Calculated properties

Within DFT-PBEsol, monoclinic In₅AlP₄As₂ (Cm, #8) is found to have a volume of 25.3 Å³ per atom. Within DFT-PBE, hP12-WB₂ is found to have a volume of 9.2 Å³ per atom. In experiments on WB2 (P63/mmc), the volume is 8.91 Å³/atom (diffraction). Within DFT (LDA), hexagonal Ni₆Si₂Ge (P-6, #174) (pressure: 20 GPa) is found to have a volume of 9.8 Å³ per atom. Within MACE-MPA-0 (machine-learned potential), orthorhombic Mg₁₀AlAs (Amm2, #38) (+1.2% [010] uniaxial strain) is found to have a volume of 21.8 Å³ per atom.